δ3-MoN, Mo-site In (site 1 of 2), 1 in 16 | PET-OMAD-S (machine-learned potential) | energy of substitution 3.70 eV
AlInZnS$_4$(11$\bar{2}$0) slab [R3m, No. 160], 5.9 Å film | DFT (PBE) | surface energy per unit area 0.35 J m-2
Ga2TeSe [P-3m1], sheet, 4 layers | DFT-LDA | valence band maximum below the vacuum level 4.71 eV
Sn$_2$ZnNi(10$\bar{1}$0) slab [P$\bar{3}$m1, No. 164], 3.6 Å film | DFT-LDA (remark: doubtful: it includes the strain energy of another functional's geometry) | surface energy per unit area 0.95 J m-2
beta-tin Si(001) slab [I4$_1$/amd, No. 141], 6.6 Å film | DFT-LDA | surface energy per unit area 1.17 J m-2; vs measured: Si (Fd-3m): surface energy 1.23 J/m² ({111} implied)
GeSi$_2$O$_6$ [C2, No. 5], neutral Ge vacancy, 36-atom cell, from the pure elements | DFT (PBE) (remark: doubtful: it includes the strain energy of another functional's geometry) | formation energy 12.03 eV
CdSiNSb [P3m1], (11-20) surface, 7.8 Å film | DFT (PBE) | surface energy per unit area 0.30 J m-2
In$_2$NAs(100) slab [Pmn2$_1$, No. 31], 7.8 Å film | DFT (PBE) | surface energy per unit area 0.30 J m-2
Hf$_4$N$_3$(100) slab [I4/mmm, No. 139], 11.2 Å film | MACE-MPA-0 (machine-learned potential) | surface energy per unit area 1.63 J m-2
BiNa [P4/mmm, No. 123], Bi-site Cd, 1 in 16 | PBE+D3(BJ) (remark: doubtful) | energy of substitution 0.48 eV
CaZn2Sb2 [P-3m1], (10-11) surface, 6.9 Å film | SevenNet-0 (machine-learned potential) | surface energy per unit area 0.27 J m-2
Al$_9$Fe$_2$Ba [P6/mmm, No. 191], Fe-site Mn, 1 in 4 | PET-OMat-S (machine-learned potential) | energy of substitution 0.65 eV
Sb$_3$AsN$_4$, 2D sheet | DFT (PBE) | mean nearest-neighbor separation 2.010 Å | out-of-plane distance between the outermost atoms 2.449 Å | lattice constant a 6.444 Å | unit-cell edge length b 8.255 Å | average distance between As and its 3 nearest neighbours 1.926 Å | average distance between Sb and its 3 nearest neighbours 2.108 Å
Ti$_2$ZrPb$_3$O$_9$ [Pmm2, No. 25], Pb-site Cu (site 2 of 2), 1 in 6 | DFT (PBEsol) (remark: doubtful: the result may have an error that comes from the set-up or the analysis) | ⟨d⟩ from the doped site to its 8 NNs 2.410 Å
Al$_2$CoRh [P4/mmm, No. 123], neutral antisite Rh on the Co sublattice, 32-atom cell | DFT (PBE) | average DOS within approximately ±0.4 eV of the Fermi level 0.345 states/eV per atom | electron spin polarization in an energy window around E$_F$ 17.03 % | net spin magnetisation per cell 1.808 μB | maximum site-projected spin moment 0.370 μB
Pb$_4$S$_3$Se(10$\bar{1}$0) slab [R$\bar{3}$m, No. 166], 4.9 Å film | revPBE | valence band maximum below the vacuum level 4.62 eV
TaS$_2$, Ta-site Fe in a sheet, 1 in 12 | DFT (PBEsol) (remark: doubtful) | energy of substitution 1.87 eV
PbSrO$_3$ [Imma, No. 74] | LAK | formation energy -1.99 eV per atom; vs measured: PbSrO3 (Pnma): formation enthalpy -949.4 kJ/mol (powder, 298.15 K, isoperibol solution calorimetry in 6M HCl)
Li$_3$PSe$_4$(100) slab [I$\bar{4}$2m, No. 121], 11.9 Å film | RPBE+D3 | conduction band minimum below the vacuum level 3.77 eV
MgZnO2 [C2/m] | r2SCAN+D3(BJ) | mean atomic volume 9.4 A^3/atom
ZnCdMg$_2$O$_4$ [P4/mmm, No. 123], neutral O vacancy (next to 4 Mg and 2 Zn), 32-atom cell, from the pure elements | SevenNet-l3i5+D3(BJ) (machine-learned potential) | formation energy 5.77 eV
InHf$_2$N$_3$ [Immm, No. 71] | r2SCAN meta-GGA | average DOS within approximately ±0.4 eV of the Fermi level 0.284 states/eV per atom
ThSiO$_4$(110) slab [I4$_1$/amd, No. 141], 12.6 Å film | vdW-DF-cx (remark: doubtful: it includes the strain energy of another functional's geometry) | surface energy per unit area 1.34 J m-2
GaInSSe [R3m, No. 160], 2D sheet, 4 layers | PBE+D3(BJ) (remark: doubtful) | valence band maximum below the vacuum level 5.56 eV